Calculated properties

- Fe (Pmmm): r2SCAN average volume per atom 12.0 Å³/atom; vs expt.: Fe (Im-3m): volume 11.76 Å³/atom (298 K, diffraction)
- BGe47Ti47V (Pm): r2SCAN average volume per atom 15.8 Å³/atom
- TmMg2SbN4 (P2/c): r²SCAN+rVV10 average volume per atom 11.4 Å³/atom
- Bi5O36PbPtSc5Sr12 (P1): r²SCANh average volume per atom 13.7 Å³/atom
- NSnTa2 (P-3m1): r2SCAN average volume per atom 16.6 Å³/atom
- AsCsIn2Se2 (P-4m2): r²SCAN+rVV10 average volume per atom 31.2 Å³/atom
- CdIn6SnP8 (F-43m): r²SCAN+rVV10 average volume per atom 25.5 Å³/atom
- Cu2SiTe3 (I-4m2): r2SCAN average volume per atom 26.3 Å³/atom
- LaReO4(CO3) (Iba2): r²SCAN+rVV10 average volume per atom 16.1 Å³/atom
- Cs8F14H8La4Na4O (Pmm2): r²SCAN0 average volume per atom 20.8 Å³/atom
- Ba2FeS4 (P-1): r²SCAN+rVV10 average volume per atom 26.6 Å³/atom
- BaS2Sn (P21/c): r2SCAN average volume per atom 29.7 Å³/atom; vs expt.: volume 28.57 Å³/atom (diffraction)
- GaHgIn2P5Sn (C2221): r²SCAN+rVV10 average volume per atom 24.1 Å³/atom
- AsS2SbSe (P21/c): r²SCAN+D4 average volume per atom 26.2 Å³/atom
- HfN4ScTi2 (C2/m): r2SCAN average volume per atom 10.5 Å³/atom
- delta-B3BiO6: HSE06 average volume per atom 8.8 Å³/atom; vs expt.: B3BiO6 (C2): volume 11.13 Å³/atom (diffraction)
- As4WZn3 (I-42m): r²SCAN+rVV10 average volume per atom 22.4 Å³/atom
- anatase TiO2 (I41/amd): r²SCAN+U average volume per atom 11.5 Å³/atom; vs expt.: volume 11.35 Å³/atom (298 K, diffraction)
- ClCuO3U (Imma): r²SCAN+rVV10 average volume per atom 17.8 Å³/atom
- HfO6Ti2 (Fddd): r²SCAN+rVV10 average volume per atom 12.2 Å³/atom
- Ga18Se17 (C2/m): r²SCAN+rVV10 average volume per atom 24.7 Å³/atom
- RaSi (P212121): r2SCAN average volume per atom 34.3 Å³/atom
- BeCa7La16O48Sn8 (R3): HSE06 average volume per atom 14.2 Å³/atom
- BaZrP2 (P63/mmc): r2SCAN average volume per atom 24.8 Å³/atom